r2SCAN meta-GGA run on HgSnS2 (#166) (remark: without LO-TO splitting) finished: maximum zone-center phonon frequency (no LO-TO splitting) = 217 1/cm
r2SCAN+D3(BJ) run on NbReMo2Se8 (Pmm2) (remark: without LO-TO splitting) finished: maximum zone-center phonon frequency (no LO-TO splitting) = 332 1/cm
r2SCAN meta-GGA run on TaPt2 (#71) (remark: without LO-TO splitting) finished: maximum zone-center phonon frequency (no LO-TO splitting) = 171 1/cm
HSE12 run on Ti2ZnGa (#139) (remark: without LO-TO splitting) finished: maximum zone-center phonon frequency (no LO-TO splitting) = 276 1/cm
PET-MAD-S 1.6+D3(BJ) (machine-learned potential) run on LaFClI (R3m), +1.5% biaxial strain in the (0001) plane (remark: without LO-TO splitting) finished: maximum zone-center phonon frequency (no LO-TO splitting) = 278 1/cm
DFT (PBEsol) run on W2Al (I4/mmm), on the lattice of V2Al (remark: without LO-TO splitting) finished: maximum zone-center phonon frequency (no LO-TO splitting) = 389 1/cm
r2SCAN meta-GGA run on BiNbO4 (#15), biaxial ε_∥ = +1%, (001) plane (remark: without LO-TO splitting) finished: maximum zone-center phonon frequency (no LO-TO splitting) = 767 1/cm [measured: unstrained BiNbO4 (Pnna): highest zone-centre phonon 894 cm⁻¹ (powder, Raman scattering at room temperature)]
rVV10 run on C6N6O3 (#176), P = 2 GPa (remark: without LO-TO splitting) finished: maximum zone-center phonon frequency (no LO-TO splitting) = 2179 1/cm
DFT (PBEsol) run on Hf3MoN4 (#25) (remark: without LO-TO splitting) finished: maximum zone-center phonon frequency (no LO-TO splitting) = 661 1/cm
DFT (PBEsol) run on ordered In0.2Ga0.2Al0.6N (#160) (remark: without LO-TO splitting) finished: maximum zone-center phonon frequency (no LO-TO splitting) = 826 1/cm
PET-MAD-S 1.6 (machine-learned potential) run on orthorhombic PtSi (#62), +4.5% shear deformation between [010] and [100] (remark: without LO-TO splitting) finished: maximum zone-center phonon frequency (no LO-TO splitting) = 384 1/cm
PET-OMat-S+D3(BJ) (machine-learned potential) run on ordered In0.25Ga0.25Al0.5Sb (#111) (remark: without LO-TO splitting) finished: maximum zone-center phonon frequency (no LO-TO splitting) = 316 1/cm